Simulation summary

## beta-Mg3As2 in P-3m1
HSE results
computed band-gap energy: 1.5 eV
measured: Mg3As2 (cubic, Ia-3): band gap 2.6 eV

## tetragonal In2AlAs3 in I-4m2
GGA-PBEsol results
computed band-gap energy: 0.3 eV

## tetragonal ScNbO4 in P-4m2
LAK results
computed band-gap energy: 2.3 eV
measured: ScNbO4 (monoclinic wolframite-type, P2/c): band gap 4.8 eV (powder, UV-vis diffuse reflectance)

## monoclinic FeNbTe3 in P21/m, AFM, alternating (010) planes
r²SCAN+rVV10 results
computed band-gap energy: 0.0 eV

## Sb2As2Se3Te3 in Pm, +2.4% uniaxial strain along [100], other dimensions held
HSE06@PBE results
computed band-gap energy: 0.4 eV

## PbTiO3 in Pm-3m, on the lattice of PbHfO3
GW (G₀W₀@PBE) results
computed band-gap energy: 2.5 eV

## orthorhombic PtNi5 in Pmmm, -3% uniaxial deformation along [001], cell otherwise fixed
GGA-PBE results
computed band-gap energy: 0.0 eV

## tetragonal InGaAl2P4 in P-4m2
AM05 results
computed band-gap energy: 1.6 eV

## hexagonal TlScS2 in P63/mmc
HSE results
computed band-gap energy: 1.4 eV
measured: band gap 1.51 eV (optical)

## MgNbMo2 in P2/m
GGA-PBEsol results
computed band-gap energy: 0.0 eV

## hexagonal TaMoS4 in P-6m2, (0001) in-plane biaxial strain of +3.6%
RPBE results
computed band-gap energy: 0.0 eV

## SiGe5 in I-4m2, at 1.5 GPa
GGA-PBEsol results
computed band-gap energy: 0.4 eV

## rhombohedral CdPO3 in R3, uniaxial [0001] strain of -1.2%
PBE0@PBE results
computed band-gap energy: 3.0 eV

## Ge2CO2 in I-4m2, -0.5% biaxial strain in the (001) plane
PBE0@PBE results
computed band-gap energy: 3.5 eV

## trigonal HfSiC2 in P3m1, (11-20) in-plane biaxial strain of -0.5%
HSE results
computed band-gap energy: 1.6 eV

## YLuAl2O6 in P-3m1, +1.6% biaxial strain in the (0001) plane, other dimensions held
PW91 results
computed band-gap energy: 3.3 eV

## tausonite (SrTiO3), under biaxial strain of +1.6% in the (001) plane, other dimensions fixed
GGA-PBEsol results
computed band-gap energy: 1.8 eV
measured: unstrained SrTiO3 (Pm-3m): band gap 3.2 eV (powder, photoelectrochemical photocurrent spectrum)

## tetragonal SrCaZr2O6 in P4/mmm
HSE results
computed band-gap energy: 4.8 eV

## wurtzite CuH, (10-10) in-plane biaxial strain of +2%
HSE results
computed band-gap energy: 1.4 eV

## MgHg7O8 in P3m1
HSE03 results
computed band-gap energy: 0.0 eV

## tetragonal Ge2SeTe in P4/mmm, at 1.5 GPa
LDA results
computed band-gap energy: 0.0 eV

## hexagonal Li2Zn in P6/mmm
WC results
computed band-gap energy: 0.0 eV

## ScGaN2 in P-6m2
SCAN results
computed band-gap energy: 0.8 eV

## cubic perovskite CsCdF3 in Pm-3m
r²SCAN results
computed band-gap energy: 4.1 eV